{"compound": "TaNbInC", "space_group": "P-6m2", "method": "DFT-r2SCAN", "volume [Å³ per atom]": 15.7}
{"compound": "rock-salt SrO", "space_group": "Fm-3m", "system": "+0.8% biaxial strain in the (001) plane", "method": "PET-OMat-S (machine-learned potential)", "volume [Å³ per atom]": 17.8, "measured": "unstrained SrO (Fm-3m): volume 17.18 Å³/atom (diffraction)"}
{"compound": "Cd3Zn2Se3STe", "space_group": "Cm", "system": "under uniaxial strain of +2% in the [010] direction", "method": "DFT-HSE06", "volume [Å³ per atom]": 27.0}
{"compound": "KAuO2", "space_group": "Cmcm", "method": "DFT-r2SCAN", "volume [Å³ per atom]": 19.1, "measured": "KAuO2 (Pmmm): volume 15.75 Å³/atom (diffraction)"}
{"compound": "Cs3SO4F", "space_group": "P-43m", "method": "SevenNet-0 (machine-learned potential)", "volume [Å³ per atom]": 23.8}
{"compound": "PNO", "space_group": "Cc", "system": "+1.5% biaxial strain in the (001) plane", "method": "vdW-DF-C09", "volume [Å³ per atom]": 12.0}
{"compound": "Ta2VB4", "space_group": "Immm", "method": "DFT-PBEsol", "volume [Å³ per atom]": 9.7}
{"compound": "CaPtIn2", "space_group": "Cmcm", "method": "PET-OMat-S (machine-learned potential)", "volume [Å³ per atom]": 23.3}